compound & symmetry & system & observed & method & remark & result \\
\hline
KH2PO4 & Fdd2 & (110) surface & - & r²SCAN & - & γ_surf 0.29 J/m2 \\
Zn27Li4TeO32 & P-4 & - & - & r²SCAN & - & bulk modulus B 116 GPa \\
Zn3TeS2(010) & Cc & - & - & the study of adsorption in HSE06+D4 (starting from r2SCAN's structures) & - & E_ads of CO (HSE06+D4) -0.37 eV \\
GeAs2Te4 & R-3m & - & - & r2SCAN+D4 & - & bulk modulus B 37 GPa \\
Cu3TlO2(01-11) & P-3m1 & - & - & r2SCAN+rVV10 & perhaps lowered by a distortion & γ_surf 0.43 J/m2 \\
NiV3O(130) & Cmcm & - & - & r²SCAN & - & WF 4.00 eV \\
sulvanite Cu3VS4 & P-43m & (100) surface & - & r²SCAN & - & IP 4.55 eV \\
Hg3(HF)2(OH)3F3 & P21 & (001) surface & - & r2SCAN+rVV10 & - & semi-local DFT ionization potential (IP) 8.42 eV; χ (semilocal DFT) 6.35 eV \\
Cr2Ge3O12(100) & P21/c & - & - & r2SCAN+rVV10 & - & χ (semilocal DFT) 7.40 eV; semi-local DFT ionization potential (IP) 8.16 eV \\
RbCl·H2O & Pmm2 & - & - & r2SCAN+rVV10 & - & net magnetization 0.00 μB/atom \\
RuTiTe & F-43m & - & - & r²SCAN & - & calculated energy gap 1.02 eV \\
Zr9C6As4(01-18) & R-3m & - & - & r²SCAN & - & WF 3.71 eV \\
Zr2O3 & P-4m2 & compare: mixture & - & LDA & - & volume in the local-density approximation 10.80 Å³ per atom; E_form calculated within the LDA -3.537 eV per atom \\
Zn3Pt4Ge4 & R-3m & - & - & r²SCAN & - & ΔHf -0.41 eV per atom \\
PtBaO3 & Pbca & - & - & r²SCAN & - & elastic shear modulus 39 GPa; elastic modulus (E) 99 GPa \\
Al11Ni4Co5 & R-3m & - & - & r²SCAN & - & ρ_calc 5.54 g/cc; E_hull (compound itself excluded from the hull) 5 meV atom⁻¹; cohesive energy per atom 4.67 eV per atom; DOS at EF 0.21 per eV per atom \\
GdKSiO4 & Pnma & - & - & r²SCAN & the magnetic order is undecided & net magnetization 1.00 μB/atom \\
Al13Ti2Sc5 & P4/mmm & H interstitial (H_i) & - & r²SCAN & - & H binding energy (one added atom) 0.98 eV; relaxation volume Ω_rel of an interstitial hydrogen atom 0.5 Å^3; total magnetic moment of the cell with one extra H atom relative to the pristine cell 1.21 μB \\
BeCN2 & I-4m2 & - & - & r²SCAN & - & ΔHf -0.54 eV per atom \\
TiNa2O3 & Cmc21 & - & - & PBEsol & - & net magnetization 0.00 μB/atom \\
Sn15Cd8MoMg8As32 & P-4 & - & - & r2SCAN+rVV10 & - & bulk modulus B 57 GPa \\
RuNi8(411) & I4/mmm & - & - & r²SCAN & - & γ_surf 2.44 J/m2 \\
SnHf3O8 & C2/c & - & SnHf3O8 (alloy, Pbcn): static permittivity = 13 (dielectric measurement) & r²SCAN & - & static dielectric constant 18.6 \\
SnGe17As2 & R3m & - & - & r2SCAN+rVV10 & - & ΔHf 0.00 eV per atom \\
CrAl15N16 & P3m1 & - & - & r²SCAN & - & bulk modulus B 208 GPa \\
Ca4EuO10B3(001) & Cm & - & - & r²SCAN & - & γ_surf 1.03 J/m2 \\
PtRuAs & Fm-3m & - & - & r2SCAN+rVV10 & - & volume per atom 15.8 Å³ per atom \\
Mo3W5Zr4 & R-3m & - & - & r²SCAN & - & elastic shear modulus 80 GPa; elastic modulus (E) 213 GPa \\
BiLu3O6 & Ia-3 & - & - & r²SCAN & - & ΔHf -3.17 eV per atom \\
Pd3Se2(10-11) & R32 & - & - & r²SCAN & on (10−11), next to Pd & r2SCAN activation energy for CH4 dissociation from the gas phase 1.45 eV; energy barrier for CH4 dissociation from the molecularly adsorbed state (r²SCAN) 1.55 eV; DFT-r2SCAN transition-state energy for bond cleavage in CH4 1.45 eV; r2SCAN dissociative adsorption energy of CH4 (adjacent fragments) 1.14 eV \\
Ti3Sc3C5(10-1) & Cm & - & - & r²SCAN & - & γ_surf 1.59 J/m2 \\
CsRb2NaW2S8 & P-3m1 & - & - & HSE06+D3 & - & ΔHf -1.00 eV per atom \\